First-principles data

PdAs2 (palladium arsenide) (Pa-3) was studied in r²SCAN, where its mass density equals 7.77 g/cm3, its signed distance to the hull of all other phases (positive above) equals -101 meV per atom, its atomization energy per atom equals 3.63 eV/atom and its N(E_F) equals 0.15 per eV per atom. In the lab, it shows a density of 7.9 g/cm³.

Tl3U4O12 (thallium uranium oxide) (Im-3m) was studied in r²SCAN, where its cell volume per atom equals 16.6 Å^3/atom.

Within r2SCAN+rVV10, EuTeS3 (R3c) is found to have a calculated E_g (direct) of 0.13 eV.

the Mn-Ni-Pd compound Mn2NiPd (I4/mmm) was studied in GGA-PBE, where its maximum local magnetic moment equals 3.48 μ_B, its magnetization equals 0.00 T, its absolute spin polarisation at the Fermi level equals 0.0 % and its lowest energy among non-FM spin configurations, referenced to FM equals -297 meV per magnetic atom.

TaMnB3 (tantalum manganese boride) (Cmcm) was studied in r²SCAN, where its net magnetization equals 0.00 μB per atom.

chalcopyrite MgSiAs2 was studied in diffusion Monte Carlo on cohesion (with LDA's fixed nodes, against r2SCAN), where its ΔE_coh (DMC − DFT) equals -0.03 eV/atom.

Within r²SCAN, Cs2Te (cesium telluride) (Pnma) (no spin) is found to have a cell volume per atom of 53.2 Å^3/atom.

Within GGA-PBE, TbNiPtGe (terbium nickel platinum germanide) (Pna21) (remark: 4f levels left out) is found to have a calculated energy band gap of 0.00 eV.

Within GGA-PBE, NaSbSe2 (C2/c) is found to have a mass density of 4.50 g/cm3, a signed distance to the hull of all other phases (positive above) of -52 meV per atom and an atomization energy per atom of 2.91 eV/atom. Experimentally, NaSbSe2 (β, NaCl type, high-temperature modification, Fm-3m) has a density of 4.73 g/cm³ (X-ray density).

Within GGA-PBE, Rb2Ca2O3(O2)5 (Pm) is found to have a cell volume per atom of 15.8 Å^3/atom.

Within GW (G0W0@HSE06), hexagonal BaH2 (start: HSE06) is found to have a calculated energy band gap of 3.78 eV.

LiFe2F6 (P42nm) was studied in r2SCAN+U, where its mass density equals 3.82 g/cm3 and its signed distance to the hull of all other phases (positive above) equals -9 meV per atom.

CaMg(CO3)2 (R32) was studied in HSE, where its cell volume per atom equals 11.0 Å^3/atom. When CaMg(CO3)2 (R-3) is measured, the volume is 10.67 Å³/atom (297 K, diffraction).

Within r2SCAN+U, trirutile LiV2F6 is found to have a cell volume per atom of 11.2 Å^3/atom.

Within DD-r2SCANH with spin-orbit coupling, Li2CuTaSe4 (lithium copper tantalum selenide) (P-42m) is found to have a calculated energy band gap of 3.51 eV.

anatase-type ZrO2 was studied in GGA-PBE, where its net magnetization equals 0.00 μB per atom.